We ran r2SCAN+D4 on α-CF4 [C2/c] (at 3 GPa) and found that its atomic volume is 10.4 Å³ per atom. Experiment gives CF4 (C2/c) at ambient pressure a volume of 13.32 Å³/atom (diffraction).
We ran DFT-r2SCAN on cubic spinel ZnGa₂O₄ and found that its atomic volume is 10.4 Å³ per atom.
When Ru2IrO6 [P-3m1] (-1.6% biaxial strain in the (0001) plane) is calculated with MACE-MPA-0 (machine-learned potential), the atomic volume is 9.7 Å³ per atom.
We ran PET-OMAD-S+D3(BJ) (machine-learned potential) on akimotoite (MgSiO3) [R-3] (+3% biaxial strain in the (11-20) plane) and found that its atomic volume is 9.1 Å³ per atom. As measured, unstrained MgSiO3 (R-3) has a volume of 8.75 Å³/atom (diffraction).
We ran DFT-PBE on Sc2Fe3CoSi4 [Pma2] and found that its atomic volume is 13.1 Å³ per atom.
We ran PET-MAD-S 1.6 (machine-learned potential) on cubic MgHfNi₄ [F-43m] (biaxial ε_∥ = -3.6%, (001) plane) and found that its atomic volume is 12.4 Å³ per atom.
We ran r2SCAN+D3(BJ) on C6H16Cu2N2O12 [P-1] and found that its atomic volume is 8.9 Å³ per atom. In experiments on C6H16Cu2N2O12 (P-1), the volume is 9.22 Å³/atom (293 K, diffraction).
When monoclinic Zr₂Ti₂Ge₃ [C2/m] is calculated with DFT-PBEsol, the atomic volume is 19.5 Å³ per atom.
We ran DFT-PBEsol on tetragonal Mo₂Al₃ [I4/mmm] and found that its atomic volume is 15.1 Å³ per atom.
We ran DFT-PBEsol on monoclinic In₃AlN₂As₂ [Pm] and found that its atomic volume is 22.1 Å³ per atom.
We ran PET-OMat-S (machine-learned potential) on trigonal YNi₂O₆ [P-31m] and found that its atomic volume is 11.1 Å³ per atom.
We ran DFT-PBEsol on rhombohedral Pt₂Cu₃Ga₂ [R3m] and found that its atomic volume is 13.6 Å³ per atom.
We ran MACE-MPA-0 (machine-learned potential) on rutile SnO₂ (biaxial ε_∥ = -1.5%, (100) plane) and found that its atomic volume is 12.4 Å³ per atom. Measurements on unstrained SnO2 (P42/mnm) find a volume of 11.91 Å³/atom (diffraction).
When chalcopyrite ZnSiP₂ is calculated with PET-OMat-S+D3(BJ) (machine-learned potential), the atomic volume is 18.6 Å³ per atom.
We ran DFT-PBEsol on rock-salt TaC [Fm-3m] and found that its atomic volume is 11.0 Å³ per atom. In the lab, it shows a volume of 11.04 Å³/atom (diffraction).
When monoclinic Au₆In₅ [C2/m] (-4.5% [100] uniaxial strain) is calculated with DFT-PBEsol, the atomic volume is 20.4 Å³ per atom.
We ran DFT-PBEsol on orthorhombic Ag₂InSbSe₄ [Cmme] and found that its atomic volume is 22.3 Å³ per atom.
We ran CAM-B3LYP on Cu2AlInO4 [R-3m] and found that its atomic volume is 11.9 Å³ per atom.
When CuIn2AsSe2 [I-4m2] is calculated with DFT-PBEsol, the atomic volume is 25.4 Å³ per atom.
When triclinic C₂ClNO [P-1] (P = 0.5 GPa) is calculated with r2SCAN+D3(BJ), the atomic volume is 16.1 Å³ per atom.
We ran DFT-r2SCAN on tetragonal CrN [I4/mmm] (-2% [100] uniaxial strain) and found that its atomic volume is 8.9 Å³ per atom. When unstrained CrN (Fm-3m) is measured, the volume is 8.92 Å³/atom (diffraction).
When hexagonal LuIn₂ [P6/mmm] is calculated with MACE-MPA-0 (machine-learned potential), the atomic volume is 25.0 Å³ per atom.
We ran r2SCAN+rVV10 on trigonal V₂Sn₃S₆Se₄ [P3m1] and found that its atomic volume is 22.4 Å³ per atom.
We ran DFT-r2SCAN on rhombohedral Hf₃Ge₂SiN₈ [R3m] and found that its atomic volume is 11.4 Å³ per atom.